Calculated properties

Within r2SCAN+rVV10, tetragonal Bi$_2$OS$_2$ (P4/nmm, No. 129) is found to have a calculated smallest direct gap of 1.083 eV. As measured, Bi2OS2 (P4/nmm) has a band gap of 0.99 eV (tetragonal layered, CeOBiS2 type, powder, diffuse reflectance).
Within r2SCAN+D3(BJ), a tetragonal SrCaSbI(110) slab (P4/mmm, No. 123) (13.2 Å slab) is found to have a calculated bandgap energy of 0.71 eV.
Within GGA-PBEsol, an orthorhombic TaTiSi$_2$(010) slab (Pmc2$_1$, No. 26) (5.0 Å slab) is found to have a ⟨d$_{NN}$⟩ of 2.485 angstrom, a height difference between the highest and lowest nuclei in the film of 4.393 angstrom and a smallest interatomic separation of 2.397 angstrom.
Within HSE06, a monoclinic ordered Sn$_{0.4}$Ge$_{0.6}$Se$_{0.4}$Te$_{0.6}$(010) slab (Cm, No. 8) (8.3 Å slab) is found to have an E$_{vac}$ − E$_{VBM}$ of 4.78 eV.
Within AM05, monoclinic ordered In$_{0.125}$Ga$_{0.625}$Al$_{0.25}$P$_{0.75}$Sb$_{0.25}$ (Pm, No. 6) is found to have a formation energy from the elements of -0.26 eV per atom.
Within PBE0@PBE, a 2D sheet of monoclinic ordered SnS$_{1.5}$Se$_{0.5}$ (Cm, No. 8) (1L) (remark: doubtful) is found to have a conduction band minimum below the vacuum level of 4.59 eV.
Within GGA-PBEsol, orthorhombic RhCoCuNi (Pmm2, No. 25) is found to have a density of states within about 0.4 eV of the Fermi energy of 1.320 states/eV per atom, a spin polarisation near the Fermi level of -51.24 % and a largest single-site spin moment (m$_{max}$) of 1.842 μB.
Within r²SCAN, rock-salt ZrN (Fm-3m) is found to have a density of states within about 0.4 eV of the Fermi energy of 0.316 states/eV per atom.
A 2D sheet of rhombohedral C (R$\bar{3}$m, No. 166) (1L) was studied in rev-vdW-DF2, where its energy of cleavage equals 0.35 J m-2.
an orthorhombic TiSiO$_4$(100) slab (Cmmm, No. 65) (15.7 Å slab) was studied in rigid-ion Morse (force field), where its specific surface energy equals 1.96 J m-2.
Zn2Cd2SSeTe2 (Pm) was studied in HSE03 (remark: doubtful: it includes the strain energy of another functional's geometry), where its mixing enthalpy with respect to R3m Cd$_4$SSeTe$_2$ and R3m Zn$_4$SSeTe$_2$ equals 11.89 meV atom⁻¹.
ScAlO3 (R3c) was studied in GGA-PBE, where its m$_e$* equals 3.26 mₑ.